DFT results

Compound	Symmetry	System	expt.	Functional	Remark	Result
ordered Mg<sub>0.8</sub>Hg<sub>0.2</sub>O	C2/m, monoclinic	-	-	HSE	-	theoretical lowest direct bandgap 3.489 eV
Sr<sub>2</sub>LaNbO<sub>6</sub>	Fm-3m, cubic	-	-	HSE	-	theoretical lowest direct bandgap 4.591 eV; relative energy E<sub>rel</sub> (reference: R-3 structure) 115.9 meV atom⁻¹
Al<sub>2</sub>GaP<sub>3</sub>	R3, rhombohedral	-	-	DD-RSH-CAM	-	theoretical lowest direct bandgap 2.822 eV
CsTl<sub>2</sub>BiF<sub>6</sub>	R3, rhombohedral	-	-	HSE	-	theoretical lowest direct bandgap 5.522 eV
RbBaSrO<sub>6</sub>Br	R3m, rhombohedral	at the lattice parameters of RbBaSrO<sub>6</sub>I	-	rMS-RPBEl	-	theoretical lowest direct bandgap 1.509 eV
ordered SrSe<sub>0.8</sub>Te<sub>0.2</sub>	Immm, orthorhombic	-	-	GGA-PBEsol	-	theoretical lowest direct bandgap 2.005 eV
KZrPO<sub>5</sub>	C2/c, monoclinic	-	-	HSE	-	theoretical lowest direct bandgap 5.647 eV
CuAu-ordered Ga<sub>0.5</sub>Al<sub>0.5</sub>N	P-4m2, tetragonal	pressure: 10 GPa	-	PBE0	-	theoretical lowest direct bandgap 5.279 eV
AgCs<sub>2</sub>AlF<sub>6</sub>	Fm-3m, cubic	-	-	r²SCAN	-	theoretical lowest direct bandgap 4.105 eV
zinc telluride	-	under +6.75% shear between [001] and [110]	unstrained ZnTe (F-43m): band gap 2.26 eV	HSEsol	-	theoretical lowest direct bandgap 1.829 eV
InGa<sub>2</sub>N<sub>3</sub>	I-4m2, tetragonal	uniaxial strain ∥ [001]: +3%	-	GGA-PBEsol	-	theoretical lowest direct bandgap 0.579 eV
ordered Rb<sub>0.5</sub>Cs<sub>0.5</sub>ZnAs	P-3m1, trigonal	-	-	PBE0	-	theoretical lowest direct bandgap 1.651 eV
ordered Zn<sub>0.2</sub>Cd<sub>0.8</sub>S<sub>0.2</sub>Se<sub>0.8</sub>	Imm2, orthorhombic	under +4.5% shear between [100] and [010]	-	HSE	-	theoretical lowest direct bandgap 1.577 eV; total energy per atom referenced to zero strain 1.940 meV atom⁻¹; shear stress σ<sub>s</sub> 0.512 GPa
SrMg<sub>2</sub>As<sub>2</sub>	P-3m1, trigonal	uniaxial strain ∥ [0001]: +3%	-	TASK	-	theoretical lowest direct bandgap 3.275 eV
RbSrCO<sub>3</sub>F	P-6m2, hexagonal	-	-	DFT-LDA	-	theoretical lowest direct bandgap 4.103 eV
cesium lead tribromide	I4/mcm, tetragonal	biaxially strained by +1.6% in the (110) plane	-	HSE	-	theoretical lowest direct bandgap 2.539 eV
lanthanum fluoride selenide	R-3m, rhombohedral	-	LaSeF (P4/nmm): band gap 2.3 eV (powder, diffuse reflectance)	HSE	-	theoretical lowest direct bandgap 3.418 eV
ordered Mg<sub>0.75</sub>Zn<sub>0.25</sub>O	P3m1, trigonal	biaxially strained by -0.75% in the (0001) plane	-	PBE0	-	theoretical lowest direct bandgap 4.557 eV
GaSiCN	P3m1, trigonal	-	-	GGA-PBEsol	-	theoretical lowest direct bandgap 2.836 eV
ordered InTe<sub>0.25</sub>Se<sub>0.25</sub>S<sub>0.5</sub>	R3m, rhombohedral	-	-	vdW-DF3-opt2	doubtful: the gap is so narrow that the bands may be crossed or inverted	theoretical lowest direct bandgap 0.070 eV
Ca<sub>4</sub>AsSbO	I4mm, tetragonal	ε<sub>biax</sub> = +1.6% in the (100) plane, all other strains zero	-	DFT-LDA	-	theoretical lowest direct bandgap 1.109 eV
ordered Li<sub>0.5</sub>K<sub>0.5</sub>AlS<sub>2</sub>	I-4, tetragonal	-	-	HSE	-	theoretical lowest direct bandgap 4.717 eV
perovskite calcium tin oxide	-	-	-	HSE	-	theoretical lowest direct bandgap 4.294 eV
zinc hexafluorostannate	R-3, rhombohedral	-	-	SCAN+rVV10	-	theoretical lowest direct bandgap 4.521 eV
Mo<sub>3</sub>S<sub>3</sub>Se<sub>2</sub>Te	Cm, monoclinic	biaxially strained by +1.5% in the (001) plane	-	DFT-LDA	-	theoretical lowest direct bandgap 1.137 eV
ordered Mg<sub>0.8</sub>Zn<sub>0.2</sub>S<sub>0.6</sub>Se<sub>0.4</sub>	R3m, rhombohedral	ε<sub>biax</sub> = +1% in the (0001) plane, all other strains zero	-	HSE	-	theoretical lowest direct bandgap 3.190 eV
GaAlB2N4	R3m	+2% biaxial strain in the (0001) plane, other dimensions held	-	GGA-PBEsol	-	theoretical lowest direct bandgap 3.450 eV
GaSCl	R3m, rhombohedral	at the lattice parameters of AlSCl	-	HSE06+D3(BJ)	-	theoretical lowest direct bandgap 4.032 eV
ordered Cd<sub>0.2</sub>Zn<sub>0.8</sub>Se<sub>0.4</sub>Te<sub>0.6</sub>	R3m, rhombohedral	uniaxial strain ∥ [1-100]: +1%	-	HSE	-	theoretical lowest direct bandgap 1.087 eV; total energy per atom referenced to zero strain 0.522 meV atom⁻¹; σ (uniaxial, tension positive) 0.604 GPa
delafossite copper gallium oxide	-	pressure: 7.5 GPa	CuGaO2 (Pna21) at ambient pressure: band gap 1.47 eV (powder, diffuse reflectance absorption edge)	HSE	-	theoretical lowest direct bandgap 3.947 eV
Ge3Si	R3m	-	-	HISS	-	theoretical lowest direct bandgap 1.347 eV
Hg<sub>2</sub>Mg<sub>4</sub>S<sub>3</sub>Se<sub>3</sub>	P3m1, trigonal	-	-	GW (G₀W₀@r²SCAN)	-	theoretical lowest direct bandgap 1.945 eV